{"formula": "Rb2LiSbI6", "sg": "Fm-3m", "xc": "DFT-PBEsol", "volume [Å³ per atom]": 40}
{"formula": "Sr2FeOsO6", "sg": "I4/mmm", "xc": "PET-OMat-S (machine-learned potential)", "volume [Å³ per atom]": 13}
{"formula": "TiMoAlC", "sg": "P-3m1", "xc": "PET-OMat-S (machine-learned potential)", "volume [Å³ per atom]": 14}
{"formula": "PbZnI4", "sg": "P3m1", "xc": "PBE+D3(BJ)", "volume [Å³ per atom]": 36}
{"formula": "zinc-blende CdTe", "sg": "F-43m", "case": "+2.4% biaxial strain in the (001) plane", "xc": "WC", "volume [Å³ per atom]": 34, "measured": "unstrained CdTe (F-43m): volume = 34.01 Å³/atom (diffraction)"}
{"formula": "cubic perovskite CsCdF3", "sg": "Pm-3m", "xc": "DFT-r2SCAN", "volume [Å³ per atom]": 18}
{"formula": "SnTi3S8", "sg": "P-4", "xc": "SevenNet-0 (machine-learned potential)", "volume [Å³ per atom]": 28}
{"formula": "NaS", "sg": "F-43m", "xc": "PBE+D3(BJ)", "volume [Å³ per atom]": 30, "measured": "NaS (R-3m): volume = 26.23 Å³/atom (diffraction)"}
{"formula": "ScGaZnO4", "sg": "R3m", "xc": "PBEsol+D3(BJ)", "volume [Å³ per atom]": 11}
{"formula": "Ag2TaNbO6", "sg": "C2", "xc": "DFT-r2SCAN", "volume [Å³ per atom]": 16}
{"formula": "Fe4N", "sg": "Pm-3m", "case": "[001] axis strained uniaxially by +1%", "xc": "DFT-PBE", "remark": "doubtful", "volume [Å³ per atom]": 11, "measured": "unstrained Fe4N (P-43m): volume = 10.89 Å³/atom (diffraction)"}
{"formula": "ZrSe2", "sg": "P-3m1", "xc": "GFN1-xTB (tight binding)", "remark": "doubtful: it relaxed to a cell whose proportions differ from the given one's by over 8%", "volume [Å³ per atom]": 24}
{"formula": "IrCoSi2", "sg": "P2_1", "xc": "MACE-MPA-0 (machine-learned potential)", "volume [Å³ per atom]": 12}
{"formula": "RbOs2Se6", "sg": "Fd-3m", "xc": "DFT-PBE", "volume [Å³ per atom]": 29}
{"formula": "Li5TaO5", "sg": "C2/m", "case": "+1.5% uniaxial strain along [100]", "xc": "DFT-PBE", "volume [Å³ per atom]": 10}
{"formula": "AuGaSeTe", "sg": "I2_12_12_1", "xc": "DFT (LDA)", "volume [Å³ per atom]": 26}